With DFT-PBEsol, we obtain for the (110) facet of face-centered cubic Ru (8.0 Å slab) a mean distance to the nearest neighbour of 2.540 Å, a distance between the film's outermost nuclei of 6.350 Å and a shortest distance between two atoms of 2.530 Å.
With rev-vdW-DF2, we obtain for an isolated sheet of SnMgO2 (Aem2) (thickness of 2 layers) (remark: doubtful) a hole mass (harmonic mean over directions) of 1.110 m_e.
With r2SCAN+D3(BJ), we obtain for bismuth replacing tellurium (BiTe) (site 2 of 4) in ordered Zr0.5Ti0.5PtTe4 (P2/m) (x_Bi = 6.25%) a lattice constant a of 6.886 Å, a lattice constant b of 3.970 Å, a lattice constant c of 11.99 Å, a mean distance from the doped site to its 3 nearest neighbours of 2.773 Å and a change in volume per atom of 0.482 %.
In the lab, InSb (F-43m) shows a volume of 33.85 Å³/atom (diffraction). With PET-MAD-S 1.6 (machine-learned potential), we obtain for zinc-blende InSb (F-43m) a volume of 35.0 Å³/atom.
Calculations on a (001) surface slab of HfC (t ≈ 12 Å, outermost Hf atoms replaced with Nb) with DFT-PBEsol yield a work function of 3.77 eV.
Calculations on SbAsTa2O8 (Pnn2) with DFT (LDA) yield an electron effective mass of 1.21 m_e.
With DFT (LDA), we obtain for the (110) facet of ZrPtSi (F-43m) (6.4 Å slab) (remark: doubtful: it includes the strain energy of another functional's geometry) a surface energy of 2.28 J/m2.
Calculations on neutral antisite platinum on the titanium sublattice (PtTi) in half-Heusler TiPtSn (F-43m) (24-atom supercell, referenced to the pure elements) with MACE-MPA-0+D3(BJ) (machine-learned potential) yield a formation energy of 2.24 eV.
Calculations on the (010) facet of ordered In0.5Al0.5BSb2 (Cm) (10.1 Å slab) with DFT-PBEsol yield a mean distance to the nearest neighbour of 2.378 Å, a distance between the film's outermost nuclei of 9.428 Å and a shortest distance between two atoms of 2.238 Å.
Experimentally, bulk ZnS (6H, P63mc) has a band gap of 3.84 eV. With HSE06@PBE, we obtain for the (10-10) facet of 6H-ZnS (4.4 Å slab) a theoretical smallest direct gap of 1.741 eV.
With DFT-PBEsol, we obtain for lead replacing thallium (PbTl) in D023 Pd3Tl (x_Pb = 12.5%) a lattice constant a of 4.103 Å, a lattice constant c of 15.35 Å, a mean distance from the doped site to its 12 nearest neighbours of 2.843 Å and a change in volume per atom of 0.215 %.
In the lab, Ni3TeO6 (R3) shows an optical gap of 2.6 eV (roughly, the onset of strong interband transitions, at 4.2 and 300 K, from optical transmittance, on a single crystal). With DFT-r2SCAN, we obtain for Ni3TeO6 (R3) (remark: not the ground state) a theoretical widest gap near the Fermi level of 1.452 eV and a theoretical gap between filled and empty levels of 1.452 eV.
As measured, Ga0.75Al0.25N (alloy, P63mc) has a band gap of 3.95 eV (film, 106 nm, 300 K, spectroscopic ellipsometry). With DFT (LDA), we obtain for the (010) facet of ordered Ga0.75Al0.25N (Cm) (6.3 Å slab) a theoretical smallest direct gap of 2.060 eV.
With DFT-PBEsol, we obtain for an isolated sheet of ordered Sn0.5Ge0.5SSe (Pm) (1-layer) (remark: doubtful) an ionization potential of 6.12 eV.
Calculations on a sheet of Sn2BiSb3Te8 (Cm) (2 layers) with rev-vdW-DF2 yield an electron affinity of 4.53 eV.
Calculations on the (11-20) surface of GaAlO3 (R3c) (9.8 Å film) with DFT-PBEsol yield an ionization potential of 7.11 eV.